Calculated properties

BaPdSiGe2 (I4mm), +2% biaxial strain in the (100) plane | MS0 | volume: 21.2 Å³ per atom
Nb$_{3}$In (P6$_{3}$/mmc) | AM05 | volume: 18.5 Å³ per atom; vs observed: Nb3In (Pm-3n): volume 18.64 Å³/atom (diffraction)
Mg$_{4}$AlSn (P4/mmm) | DFT-PBEsol | volume: 24.8 Å³ per atom
HfNi$_{2}$Si$_{2}$ (I4/mmm) | HSEsol | volume: 13.0 Å³ per atom
CuSn (P2/m) | DFT-r2SCAN (remark: doubtful: it relaxed to a cell whose proportions differ from the given one's by over 8%) | volume: 19.5 Å³ per atom; vs observed: CuSn (P63/mmc): volume 19.33 Å³/atom (diffraction)
PbHfO$_{3}$ (R3m) | HSE12s | volume: 14.1 Å³ per atom; vs observed: PbHfO3 (Pbam): volume 14.12 Å³/atom (diffraction)
MgS$_{2}$ (Pa-3) | DFT-PBEsol | volume: 18.6 Å³ per atom
AgCuZnSiTe4 (I-4) | DFT-HSE06 | volume: 28.5 Å³ per atom